Formula & Symmetry & Case & Theory & Remark & Result & measured \\
\hline
ReRuV2 & Fm-3m & at the lattice parameters of Ta2ReRu & GGA-PBE & doubtful & spin polarization near the Fermi level 9.89 % & - \\
AsI2LuPb & P-6m2 & - & DFT-LDA & doubtful: it includes the strain energy of another functional's geometry & E_form -0.51 eV atom⁻¹ & - \\
disilver selenide & P212121 & +1.5% (001) biaxial strain & PET-MAD-S 1.6 (machine-learned potential) & - & cell volume per atom 20.2 A^3/atom & unstrained Ag2Se (P212121): volume 19.80 Å³/atom (diffraction) \\
KLiO2 & P63/mmc & - & GGA-PBEsol & - & density 2.454 g/cm³; average distance from each atom to its closest neighbor 2.036 angstrom; lattice parameter a 4.103 angstrom; c 7.244 angstrom; average distance from the O site to its first coordination shell 1.533 angstrom & - \\
OSSn & P213 & +3% strain along [110], no Poisson relaxation & B3LYP & doubtful: it includes the strain energy of another functional's geometry & E_strain 4.648 meV per atom & - \\
AgLiO3Si & Pm & at the lattice parameters of LiAgCO3 & GGA-PBE & - & average distance from each atom to its closest neighbor 1.745 angstrom; average distance from the Si site to its 3 nearest neighbors 1.626 angstrom & - \\
B6Co21Fe2 & Fm-3m & - & MACE-MPA-0 (machine-learned potential) & - & cell volume per atom 9.8 A^3/atom & - \\
AlCoCu & I4mm & - & GGA-PBE & doubtful & density of states N(E) averaged over approximately E_F ± 0.2 eV 0.453 states/eV per atom & - \\
GeSi5 & P3m1 & at 3 gigapascals & HSE & - & theoretical lowest direct bandgap 2.248 eV & - \\
Ga2In2P3Sb & Cmm2 & chemically ordered, Ima2 & r²SCAN & doubtful: it includes the strain energy of another functional's geometry & ΔE vs. Amm2 order -3.422 meV per atom & - \\
Pb6S2SeTe3 & P31m & - & DFT-LDA & - & cell volume per atom 37.1 A^3/atom & - \\
NiO8P2Sn & C2/m & - & DFT-LDA & doubtful & electron band mass 2.73 m₀ & - \\
As4B3Ga & Pmm2 & - & GFN1-xTB (tight binding) & - & cell volume per atom 15.4 A^3/atom & - \\
W4VN5 & I4/m & - & SevenNet-l3i5 (machine-learned potential) & without LO-TO splitting & highest phonon wavenumber at q = 0 (without LO–TO splitting) 542 cm^-1 & - \\
InAl2Bi3 & P3m1 & on the lattice of InAl2Sb3 & rVV10 & doubtful & density of states N(E) averaged over approximately E_F ± 0.2 eV 0.500 states/eV per atom & - \\
Tl6TeO6 & R-3 & +1.5% uniaxial strain along [1-100] & GGA-PBE & - & cell volume per atom 23.6 A^3/atom & - \\
bismuth manganese trioxide & R3m & - & LDA+U & - & net magnetization 0.80 μB per atom & BiMnO3 (monoclinic distorted perovskite, C2/c): saturation moment per atom 0.784 μB (magnetization) \\
ordered Mo0.5W0.5B & I41md & at the lattice parameters of MoCrB2 & GGA-PBE & - & density of states N(E) averaged over approximately E_F ± 0.2 eV 0.287 states/eV per atom & - \\
AlAsInSb & Pmm2 & - & PET-OMat-S (machine-learned potential) & - & cell volume per atom 29.7 A^3/atom & - \\
rhombohedral elemental antimony & R-3m & -1.5% (10-10) biaxial strain & r²SCAN & - & theoretical E_gap 0.00 eV & unstrained Sb (amorphous): band gap 0.1 eV \\
HfSe6VZr & P3m1 & - & PBE+D3(BJ) & - & E_form -1.07 eV atom⁻¹ & - \\
BaO2SSn & P4/mmm & - & GGA-PBE & - & cell volume per atom 18.5 A^3/atom & - \\
wurtzite MgTe & P63mc & - & GGA-PBEsol & - & cell volume per atom 33.4 A^3/atom & volume 33.00 Å³/atom (diffraction) \\
N2VW & P4/mmm & - & r2SCAN+rVV10 & - & theoretical E_gap 0.00 eV & - \\
TaWS4 & P-3m1 & - & DFT-LDA & doubtful: it includes the strain energy of another functional's geometry & E_form -1.28 eV atom⁻¹ & - \\
WMoS4 & P-3m1 & +1.5% biaxial strain in the (0001) plane, other dimensions held & PBE+D3(BJ) & - & theoretical lowest direct bandgap 1.350 eV & unstrained WMoS4 (alloy, P63/mmc): smallest direct gap 1.92 eV (80 K, reflectance) \\
cubic CsMnF3 & Pm-3m & - & PBE+U & not the ground state & Poisson's ratio (Voigt–Reuss–Hill average) 0.286; longitudinal sound speed in the polycrystalline material 4.528 km s⁻¹; polycrystalline shear wave velocity 2.480 km s⁻¹; Debye temperature (elastic) 320.1 K & - \\
ordered Hf0.25Zr0.75Si & Pmma & - & MACE-MPA-0 (machine-learned potential) & without LO-TO splitting & highest phonon wavenumber at q = 0 (without LO–TO splitting) 360 cm^-1 & - \\
Al2PSb & R3m & at 4 GPa & PBE+D3(BJ) & without LO-TO splitting & highest phonon wavenumber at q = 0 (without LO–TO splitting) 448 cm^-1 & - \\
CuFe6Sn4 & R-3m & - & PET-OMat-S (machine-learned potential) & - & E_form 0.15 eV atom⁻¹ & - \\
InGaAs2 & P3m1 & - & GGA-PBEsol & - & wavenumber of the lowest-lying optical phonon at the Brillouin zone centre (negative if imaginary) 36.33 cm^-1 & - \\
Hf2ZrSiO8 & I-4m2 & -0.75% biaxial strain in the (001) plane & vdW-DF-cx & - & orientationally averaged effective hole mass (harmonic average) 2.727 m₀ & - \\